First-principles data

Crystal	Space group	System	experiment	Functional	Remark	Theoretical minimum vertical band gap [eV]
ordered Cd0.25Zn0.75F2	C2/m, #12	-	-	HSE06@PBE	-	5.619
CdSnGe2N4	Cm, #8	-	-	HSE06@PBE	-	1.675
Ga3V3N8	P-6	-1.6% uniaxial strain along [11-20]	-	PBEsol	doubtful: the gap is so narrow that the bands may be crossed or inverted	0.609
zircon-type hafnium orthosilicate	-	-	-	LDA	-	5.671
Ge2Ga2O5	P-3m1, #164	-	-	HSE06@PBE	-	1.738
potassium bismuth sulfide (KBiS2)	R-3m, #166	-	KBiS2 (alloy, Fm-3m): band gap 1.23 eV (diffuse reflectance)	PBEsol0	-	3.011
ScRhLi2O4	P-3m1, #164	-	-	WC	-	1.333
Zr2SrBaO6	Pmm2, #25	-0.5% strain applied along the [010] axis	-	PBEsol	-	3.491
rock salt cesium fluoride	-	(001) in-plane biaxial strain of +1.5%	-	GW (G₀W₀@PBEsol)	-	8.558
SnSSe	P-3m1, #164	-	-	PBE0@PBE	-	2.440
ordered Ge0.5Si0.5O2	I4_1md, #109	(001) in-plane biaxial strain of -0.5%	-	PBEsol	-	3.067
WSe2	-	sheet	-	optB88-vdW	-	1.519